{"compound": "ordered Ba₀.₅Sr₀.₅Zr₀.₅Ti₀.₅O₃", "space_group": "Pmmm", "method": "LDA", "ΔE_f [eV/atom]": -3.59}
{"compound": "GaAl4PAs4", "space_group": "R3m", "method": "PET-OMAD-S (machine-learned potential)", "ΔE_f [eV/atom]": -0.43}
{"compound": "Be₂LaScO₅", "space_group": "Cc", "method": "GGA-PBEsol", "ΔE_f [eV/atom]": -3.15}
{"compound": "ZrCoBi", "space_group": "F-43m", "method": "PET-OMat-S (machine-learned potential)", "ΔE_f [eV/atom]": -0.42}
{"compound": "ordered InP₀.₈As₀.₂", "space_group": "R3m", "method": "GGA-PBE", "ΔE_f [eV/atom]": -0.23}
{"compound": "ZnTe", "space_group": "F-43m", "method": "LDA", "ΔE_f [eV/atom]": -0.40, "experiment": "formation enthalpy = -28.1 kcal/mol (298 K)"}
{"compound": "ordered Mg₀.₅Zn₀.₅Ga₂O₄", "space_group": "F-43m", "method": "GGA-PBEsol", "ΔE_f [eV/atom]": -2.07}
{"compound": "SeS₅", "space_group": "P1", "method": "PBE+D3(BJ)", "ΔE_f [eV/atom]": -0.06}
{"compound": "ordered Sc₀.₄In₀.₂Al₀.₄N", "space_group": "Imm2", "method": "LDA", "ΔE_f [eV/atom]": -1.69}
{"compound": "AgP₂VSe₆", "space_group": "C2", "system": "free-standing 2D crystal, 1 layer", "method": "rev-vdW-DF2", "remark": "doubtful: the cells may differ in a second way, such as a distortion that only some of them made, so their differences needn't come from the stated change", "ΔE_f [eV/atom]": -0.17}
{"compound": "ordered In₀.₂₅Ga₀.₇₅Se₀.₅S₀.₅", "space_group": "P3m1", "method": "PET-OMat-S+D3(BJ) (machine-learned potential)", "ΔE_f [eV/atom]": -0.58}
{"compound": "Hg₂PBr", "space_group": "R3m", "method": "PET-OMat-S (machine-learned potential)", "ΔE_f [eV/atom]": -0.14}
{"compound": "layered LiMoO₂", "space_group": "R-3m", "method": "LDA", "remark": "doubtful: it includes the strain energy of another functional's geometry", "ΔE_f [eV/atom]": -2.31}
{"compound": "ordered Ba₀.₅Sr₀.₅HfO₃", "space_group": "Imm2", "method": "SevenNet-l3i5 (machine-learned potential)", "ΔE_f [eV/atom]": -3.38}
{"compound": "zinc-blende GaSb", "method": "LDA", "remark": "doubtful: it includes the strain energy of another functional's geometry", "ΔE_f [eV/atom]": -0.11, "experiment": "formation enthalpy = -41.9 kJ/mol"}
{"compound": "La6YLuO12", "space_group": "R-3", "method": "revTPSS", "remark": "doubtful: it includes the strain energy of another functional's geometry", "ΔE_f [eV/atom]": -3.48}
{"compound": "InBiF₄", "space_group": "P2₁", "method": "GGA-PBE", "ΔE_f [eV/atom]": -2.16}
{"compound": "Pd₄Co₂Si₃", "space_group": "Amm2", "method": "SevenNet-0 (machine-learned potential)", "ΔE_f [eV/atom]": -0.61}
{"compound": "Ti₅CoIn₂N₂", "space_group": "I4/mmm", "method": "SevenNet-l3i5 (machine-learned potential)", "remark": "not the ground state", "ΔE_f [eV/atom]": -0.75}
{"compound": "H₁₆As₃PF₄", "space_group": "Cm", "method": "SevenNet-l3i5+D3(BJ) (machine-learned potential)", "ΔE_f [eV/atom]": -0.33}
{"compound": "In3AlO6", "space_group": "R3", "method": "PBE+D3(BJ)", "remark": "doubtful: it includes the strain energy of another functional's geometry", "ΔE_f [eV/atom]": -1.95}
{"compound": "alpha-quartz SiO2", "space_group": "P3121", "method": "TPSS", "remark": "doubtful: it includes the strain energy of another functional's geometry", "ΔE_f [eV/atom]": -2.88, "experiment": "formation enthalpy = -910.9 kJ/mol (298 K, Kubaschewski thermochemical tables)"}
{"compound": "Ni₂TlS₂", "space_group": "I4/mmm", "method": "SevenNet-l3i5 (machine-learned potential)", "ΔE_f [eV/atom]": -0.34}
{"compound": "LiH₂OBr", "space_group": "Cmcm", "method": "GGA-PBEsol", "ΔE_f [eV/atom]": -1.37, "experiment": "formation enthalpy = -662.4 kJ/mol (powder, 298.15 K, National Bureau of Standards evaluation of thermochemical measurements)"}
{"compound": "HfGeSi₄N₈", "space_group": "Pm", "method": "GGA-PBEsol", "remark": "doubtful", "ΔE_f [eV/atom]": -1.06}
{"compound": "Ti₄W₂NbMoSi₈", "space_group": "Amm2", "method": "r²SCAN", "ΔE_f [eV/atom]": -0.33}
{"compound": "Bi₂OSe₂", "space_group": "P4/nmm", "method": "r²SCAN", "remark": "doubtful: it includes the strain energy of another functional's geometry", "ΔE_f [eV/atom]": -0.73}
{"compound": "3C-SiC", "method": "r2SCAN+D4", "remark": "doubtful: it includes the strain energy of another functional's geometry", "ΔE_f [eV/atom]": -0.38, "experiment": "formation enthalpy = -65.3 kJ/mol (β, cubic, 298 K)"}
{"compound": "monoclinic Nb₆C₅", "method": "SevenNet-0 (machine-learned potential)", "ΔE_f [eV/atom]": -0.57}
{"compound": "In₆C₃Te₂S", "space_group": "Cm", "method": "GGA-PBEsol", "remark": "doubtful: it includes the strain energy of another functional's geometry", "ΔE_f [eV/atom]": 0.43}
{"compound": "Pb2ZrTiO6", "space_group": "Amm2", "method": "SevenNet-l3i5 (machine-learned potential)", "ΔE_f [eV/atom]": -2.36}
{"compound": "Cu3Ti-type Cu₃Sn", "method": "r²SCAN", "ΔE_f [eV/atom]": 0.03, "experiment": "formation enthalpy = -32.8 kJ/mol (orthorhombic Cu3Ti type)"}